{"compound": "ordered MoGe0.5Si1.5", "space_group": "No. 38", "system": "under uniaxial strain of -0.8% in the [100] direction", "method": "r2SCAN meta-GGA", "calculated bandgap [eV]": 0.0}
{"compound": "SnPbSTe", "space_group": "No. 31", "system": "(010) biaxial strain, ε = -1%", "method": "DFT (PBE)", "remark": "doubtful: the gap is so narrow that the bands may be crossed or inverted", "calculated bandgap [eV]": 0.1}
{"compound": "Pt3Cu", "space_group": "Pmmm", "system": "+2.4% uniaxial strain along [001], other dimensions held", "method": "SCAN", "calculated bandgap [eV]": 0.0}
{"compound": "Ca2NH", "space_group": "P-3m1", "system": "-3% uniaxial strain along [0001], other dimensions held", "method": "PBE0", "calculated bandgap [eV]": 3.1}
{"compound": "ordered Sc0.5In0.5N", "space_group": "No. 25", "method": "DFT (PBEsol)", "calculated bandgap [eV]": 1.4}
{"compound": "Sn2HfSiO8", "space_group": "No. 5", "method": "HSE06@PBE", "calculated bandgap [eV]": 4.9}
{"compound": "TaVMoC3", "space_group": "P3m1", "method": "DFT (PBE)", "calculated bandgap [eV]": 0.0}
{"compound": "InGaAl2As3Sb", "space_group": "No. 4", "system": "pressurized to 1.5 GPa", "method": "GLLB-SC", "calculated bandgap [eV]": 1.5}
{"compound": "W3MoO12", "space_group": "P4mm", "system": "+1.5% biaxial strain in the (001) plane", "method": "HSE06@PBE", "calculated bandgap [eV]": 1.8}
{"compound": "CaGa2P2", "space_group": "No. 194", "system": "pressurized to 3 GPa", "method": "r2SCAN meta-GGA", "calculated bandgap [eV]": 0.4}
{"compound": "WMoSe4", "space_group": "Pm", "method": "PBE+D3(BJ)", "calculated bandgap [eV]": 0.0, "experimental value": "Mo0.5W0.5Se2 (monolayer, P63/mmc): optical gap = 1.57 eV (monolayer, 300 K, photoluminescence)"}
{"compound": "MoSeTe", "space_group": "No. 164", "system": "(0001) biaxial strain, ε = +1%", "method": "GW (G0W0@PBE)", "remark": "doubtful", "calculated bandgap [eV]": 0.7}
{"compound": "antifluorite lithia", "system": "pressurized to 6 GPa", "method": "r2SCAN meta-GGA", "calculated bandgap [eV]": 5.8, "experimental value": "Li2O (Fm-3m) at ambient pressure: band gap = 8.0 eV"}
{"compound": "ordered InP0.375As0.625", "space_group": "No. 6", "system": "Pm-ordered, unlike-pair fraction 50%", "method": "HSE06 hybrid DFT", "calculated bandgap [eV]": 0.8}
{"compound": "2H-tungsten diselenide", "method": "PBE0@PBE", "calculated bandgap [eV]": 1.9, "experimental value": "band gap = 1.2 eV (indirect)"}
{"compound": "cubic perovskite lead metastannate", "method": "PBE0@PBE", "calculated bandgap [eV]": 3.4, "experimental value": "PbSnO3 (Fd-3m): band gap = 2.8 eV (powder, UV-vis diffuse reflectance)"}
{"compound": "Ni12LiAl3", "space_group": "No. 123", "method": "DFT-LDA", "calculated bandgap [eV]": 0.0}
{"compound": "CaMgMo2Se8", "space_group": "I-4", "method": "AM05", "calculated bandgap [eV]": 0.0}
{"compound": "AgInSe2", "space_group": "P4/nmm", "system": "+1.5% biaxial strain in the (001) plane", "method": "RPBE", "calculated bandgap [eV]": 0.0, "experimental value": "unstrained AgInSe2 (chalcopyrite, I-42d): band gap = 1.24 eV (direct)"}
{"compound": "GePb3", "space_group": "P-4m2", "system": "at 1 GPa", "method": "DFT (PBEsol)", "calculated bandgap [eV]": 0.0}
{"compound": "cubic PZO", "method": "HSEsol", "calculated bandgap [eV]": 3.4}
{"compound": "W2Re2SSe7", "space_group": "No. 6", "system": "under uniaxial strain of +2.4% in the [100] direction", "method": "r²SCAN+D3(BJ)", "calculated bandgap [eV]": 0.0}
{"compound": "WSnS3Se", "space_group": "No. 156", "method": "PW91", "calculated bandgap [eV]": 0.0}
{"compound": "TiSi2O6", "space_group": "No. 21", "method": "DFT (PBE)", "calculated bandgap [eV]": 4.0}